{"formula": "RhAl₃(110)", "sg": "P4/mmm", "case": "film 10.1 angstroms in thickness", "xc": "MACE-MPA-0 (machine-learned potential)", "specific surface energy [J m-2]": 1.27}
{"formula": "InSc2N3", "sg": "Immm", "xc": "DFT-LDA", "calculated smallest valence-to-conduction band gap at the same k-point [eV]": 1.560}
{"formula": "In3GaSe4", "sg": "P3m1", "case": "S substituting for Se (site 1 of 4), 1 in 16", "xc": "HSE06@PBE", "calculated largest E_g near the Fermi energy [eV]": 0.906, "calculated ε(lowest unoccupied) − ε(highest occupied) [eV]": 0.906}
{"formula": "InGaSSe", "sg": "R3m", "xc": "HSE06@PBE", "calculated smallest valence-to-conduction band gap at the same k-point [eV]": 1.117}
{"formula": "ordered Ba₀.₅Sr₀.₅Cu₂B₂O₆", "sg": "I422", "xc": "MACE-MPA-0 (machine-learned potential)", "remark": "not the ground state", "highest phonon frequency at q = 0 for the cell used in the calculation [1/cm]": 1250, "mixing enthalpy with respect to I4/mcm SrCu₂B₂O₆ and I4/mcm BaCu₂B₂O₆ [meV atom⁻¹]": 3.844}
{"formula": "TaSnS₄", "sg": "P2/m", "case": "nanosheet, 3-layer stack", "xc": "PBE+D3(BJ)", "cleavage energy [J m-2]": 0.45}
{"formula": "rutile-type molybdenum dioxide(001)", "case": "film 5.4 angstroms in thickness", "xc": "r2SCAN meta-GGA", "remark": "doubtful: it includes the strain energy of another functional's geometry", "specific surface energy [J m-2]": 1.36}
{"formula": "ordered Ga₀.₅Al₀.₅P", "sg": "Pmc2₁", "xc": "DFT (PBEsol)", "mean atomic volume [Å^3/atom]": 20.3}
{"formula": "Rb2Bi2Al2O7", "sg": "P-3m1", "xc": "DFT (PBE)", "effective mass of electrons [mₑ]": 0.75}
{"formula": "beta-molybdenum ditelluride", "xc": "PBE+D3(BJ)", "N(E) within ~0.4 eV of E_F [states/eV per atom]": 0.367}
{"formula": "Ge₂BiSbTe₅", "sg": "Cm", "xc": "DFT (PBEsol)", "mean atomic volume [Å^3/atom]": 30.6}
{"formula": "SnGeSi2O8", "sg": "Cmmm", "case": "Bi substituting for Ge, 1 in 4", "xc": "DFT (PBEsol)", "remark": "doubtful", "total spin magnetic moment of the cell [μ_B]": 0.903}
{"formula": "ordered ZrS₁.₅Te₀.₅", "sg": "P3m1", "xc": "PBE+D3(BJ)", "N(E) within ~0.4 eV of E_F [states/eV per atom]": 0.519}
{"formula": "RbNaS3", "sg": "Cmc21", "xc": "MACE-MPA-0+D3(BJ) (machine-learned potential)", "Debye temperature derived from elastic moduli [K]": 211.2}
{"formula": "ordered Hf₀.₅Ti₀.₅Si₂(010)", "sg": "Amm2", "case": "film 7.2 angstroms in thickness", "xc": "DFT (PBE)", "specific surface energy [J m-2]": 1.90}
{"formula": "Mg₂PCl", "sg": "P3m1", "case": "Va_Cl× center, 36-atom supercell", "xc": "HSE06@PBE", "calculated largest E_g near the Fermi energy [eV]": 0.871, "calculated ε(lowest unoccupied) − ε(highest occupied) [eV]": 0.696, "total spin magnetic moment of the cell [μ_B]": 1, "largest atomic spin magnetic moment [μ_B]": 0.050}
{"formula": "half-Heusler HfPtGe", "sg": "F-43m", "case": "(110) surface, 6.5 Å film", "xc": "PET-MAD-S 1.6 (machine-learned potential)", "specific surface energy [J m-2]": 2.10}
{"formula": "GaSe", "case": "neutral Ga vacancy in a sheet, under -0.8% of biaxial strain in its plane, 36-atom cell, Ga-rich", "xc": "MACE-MPA-0+D3(BJ) (machine-learned potential)", "formation energy [eV]": 2.28}
{"formula": "zinc-blende gallium(III) phosphide(110)", "case": "film 9.6 angstroms in thickness", "xc": "rSCAN", "IP [eV]": 5.66, "experiment": "ionisation energy = 6.01 eV ((110) face)"}
{"formula": "Al₂GaP₃", "sg": "P3m1", "case": "Sn_Al center (site 2 of 2), on 1 of 8 sublattice sites", "xc": "DFT (PBE)", "lattice parameter a [Å]": 3.926, "unit cell dimension c [Å]": 9.574, "mean dopant-site bond length (CN = 4) [Å]": 2.559, "change in average atomic volume [%]": 2.128}
{"formula": "LiZrTa", "sg": "P6₃/mmc", "xc": "optB86b-vdW", "remark": "doubtful: it includes the strain energy of another functional's geometry", "ΔE_f [eV atom⁻¹]": 0.37}
{"formula": "MgNiO₂(112̄0)", "sg": "R3̄m", "case": "film 7.4 angstroms in thickness", "xc": "DFT (PBE)", "magnetization M [μB per atom]": 0.40}
{"formula": "Nb₃Ga₂", "sg": "P4/mbm", "xc": "rSCAN", "N(E) within ~0.4 eV of E_F [states/eV per atom]": 0.396}
{"formula": "GeC₃", "sg": "P4̄m2", "case": "Va_Ge× center, carbon-rich, 32 atoms/cell", "xc": "optB88-vdW", "remark": "doubtful: it includes the strain energy of another functional's geometry", "formation energy [eV]": 3.44}
{"formula": "tetragonal scheelite BVO(001)", "sg": "I4₁/a", "case": "film 8.7 angstroms in thickness", "xc": "DFT (PBE)", "IP [eV]": 7.15}
{"formula": "ScCu₂N₂I(112̄0)", "sg": "P6̄m2", "case": "film 8.1 angstroms in thickness", "xc": "r2SCAN meta-GGA", "N(E) within ~0.2 eV of E_F [states/eV per atom]": 0.718}
{"formula": "BiTaSe₄", "sg": "Cm", "xc": "DFT (PBE)", "N(E) within ~0.2 eV of E_F [states/eV per atom]": 0.342}
{"formula": "SnSi₂O₆", "sg": "C2", "case": "Va_Sn× center, 36-atom supercell", "xc": "RPBE", "total spin magnetic moment of the cell [μ_B]": 4, "largest atomic spin magnetic moment [μ_B]": 0.489}
{"formula": "1T-NbS2", "sg": "P-3m1", "case": "neutral S interstitial, under +1% of biaxial strain in the (0001) plane, 27-atom cell", "xc": "DFT-LDA", "N(E) within ~0.4 eV of E_F [states/eV per atom]": 0.379}
{"formula": "MgAg₂(001)", "sg": "Immm", "case": "film 17.7 angstroms in thickness", "xc": "DFT (PBE)", "N(E) within ~0.2 eV of E_F [states/eV per atom]": 0.306}
{"formula": "MgI2", "case": "neutral Mg-on-I antisite in a sheet, 36-atom cell, I-rich", "xc": "r2SCAN meta-GGA", "remark": "doubtful: it includes the strain energy of another functional's geometry", "formation energy [eV]": 8.71}
{"formula": "ordered MnGa₀.₅Al₀.₅Sn", "sg": "P4mm", "case": "Va_Sn× center (next to 4 Al, 1 Ga and 4 Mn), 24-atom supercell", "xc": "DFT (PBEsol)", "N(E) within ~0.4 eV of E_F [states/eV per atom]": 0.585, "spin polarisation near the Fermi level [%]": -22.93, "total spin magnetic moment of the cell [μ_B]": 16.19, "largest atomic spin magnetic moment [μ_B]": 2.169}